monoclinic Ti6Zr3CN2 (C2/m, no. 12), (001) in-plane biaxial strain of +2.4%, no out-of-plane cell relaxation by r2SCAN → lowest zone-center optical phonon frequency (negative if imaginary) 113.7 cm^-1
trigonal HfKCsF6 (P312, no. 149) by rev-vdW-DF2 → heat of formation -3.6 eV per atom
tetragonal ordered Cd0.25Zn0.75O (P-4m2, no. 115), under uniaxial strain of -0.5% in the [001] direction by MACE-MPA-0 (machine-learned potential) (remark: without LO-TO splitting) → highest-frequency Γ mode without LO–TO splitting 509 cm^-1
tetragonal AlCo2FeC (P4/mmm, no. 123), (100) in-plane biaxial strain of +2%, no out-of-plane cell relaxation by MACE-MPA-0 (machine-learned potential) → lowest zone-center optical phonon frequency (negative if imaginary) 107.7 cm^-1
SrAu2Al (R-3m) by r2SCAN (remark: doubtful) → c-axis Drude plasma frequency 2.492 eV, bulk resistivity × MFP, c direction 57.89 10⁻¹⁶ Ω m²
Cd5ZnS5Te (Cm) by HSE06 → heat of formation -0.6 eV per atom
tetragonal Ni2IrY3 (P4/mmm, no. 123) by r2SCAN → heat of formation -0.5 eV per atom
tetragonal ordered Mg0.5Cd0.5Se (P-4m2, no. 115) by MVS → computed band gap E_g 2.8 eV
cubic InIrZrMg (F-43m, no. 216) by LDA → average electron effective mass 1.06 m₀
monoclinic SnCuYSe2S (Cc, no. 9), under biaxial strain of +1.2% in the (100) plane by r2SCAN → lowest zone-center optical phonon frequency (negative if imaginary) 48.05 cm^-1, orientationally averaged electronic relative permittivity ε_r,∞ 8.651, directionally averaged long-wavelength refractive index 2.941
trigonal Al3Ti3Si2C4 (P-3m1, no. 164) by LDA → N(E) within ~0.4 eV of E_F 0.284 states/eV per atom
tetragonal AlCa2Sr (P4mm, no. 99) by PET-OMAD-S (machine-learned potential) → lowest zone-center optical phonon frequency (negative if imaginary) 85.81 cm^-1
AgCuHgSnS4 (I-4) by PET-OMat-S (machine-learned potential) (remark: without LO-TO splitting) → highest-frequency Γ mode without LO–TO splitting 311 cm^-1
rhombohedral SnBaTe2 (R-3m, no. 166) by PBEsol → lowest zone-center optical phonon frequency (negative if imaginary) 54.81 cm^-1
tetragonal Au2CuV (I-4m2, no. 119) by PBEsol+DMFT (remark: not the ground state) → maximum dynamically screened moment of a d shell in the paramagnetic state 2.916 Bohr magnetons, max. d-shell μ_inst 3.196 Bohr magnetons
PbSnO3 (R-3), on the lattice of CdSnO3 by HSEsol+SOC → computed band gap E_g 2.8 eV [experimental value: unstrained PbSnO3 (Fd-3m): band gap 2.8 eV (powder, UV-vis diffuse reflectance)]
orthorhombic ordered In1.5Ga0.5NAs (Cmm2, no. 35) by LDA → N(E) within ~0.2 eV of E_F 0.187 states/eV per atom
Rb2CaBr2I2 (I4/mmm) by r2SCAN → average electron effective mass 0.35 m₀
orthorhombic SnZrLi6 (Amm2, no. 38), cell parameters taken from Mg6ZrSn by r2SCAN → computed band gap E_g 0.0 eV
orthorhombic GaSrBaGe (Amm2, no. 38) by PET-OMat-S (machine-learned potential) → lowest zone-center optical phonon frequency (negative if imaginary) 75.92 cm^-1
trigonal Ca2SrAs2 (P-3m1, no. 164), (0001) in-plane biaxial strain of +2.4%, no out-of-plane cell relaxation by r2SCAN+D3(BJ)-ATM → computed band gap E_g 1.8 eV
Co3Al2Ge2 (Immm), -1% biaxial strain in the (100) plane by CHGNet 0.3.0 (machine-learned potential) (remark: without LO-TO splitting) → highest-frequency Γ mode without LO–TO splitting 287 cm^-1
Li2MgGeSe2S2 (C2) by PET-OMat-S+D3(BJ) (machine-learned potential) → average volume per atom 22 Å³/atom
cubic ordered Mg0.75Hg0.25S (P-43m, no. 215), under uniaxial strain of -1.5% in the [001] direction by LDA → energy relative to the unstrained structure 0.455 meV/atom, longitudinal stress in uniaxial tension (+) or compression (−) -0.386 GPa
rhombohedral Sr3GeN3 (R-3, no. 148), cell parameters taken from Ca3GeN3 by M11 → computed minimum direct energy gap 5.125 eV
trigonal InY3Mg2 (P-3m1, no. 164) by PBEsol → average volume per atom 26 Å³/atom
orthorhombic Pb3Sn2Si3 (Cmm2, no. 35), under biaxial strain of +0.5% in the (001) plane by PBEsol → N(E) within ~0.2 eV of E_F 0.179 states/eV per atom, energy relative to the unstrained structure 0.237 meV/atom, mean in-plane stress σ_∥ (positive = tensile) 0.284 GPa
delafossite ScCuO2 (R-3m) by HSE06 → lattice parameter along the a axis 3.229 Å, length of lattice vector c 17.11 Å, density 4.532 g/cm³, avg. NN distance r_NN 1.908 Å, mean interatomic distance between copper and its 2 nearest neighbouring atoms 1.837 Å [experimental value: a = 3.22, c = 17.1 Å (3-layer polytype, powder)]
tetragonal CuAgYSi2 (I-4m2, no. 119) by r2SCAN-L → heat of formation -0.4 eV per atom
monoclinic Cd2GeO4 (C2/m, no. 12) by rSCAN (remark: doubtful: it includes the strain energy of another functional's geometry) → heat of formation -1.4 eV per atom
monoclinic Al2Te3 (Cc, no. 9) by PBEsol → average volume per atom 31 Å³/atom
rhombohedral ordered Mg0.5Cd0.5Se0.5Te0.5 (R3m, no. 160) by r2SCAN (remark: without LO-TO splitting) → highest-frequency Γ mode without LO–TO splitting 241 cm^-1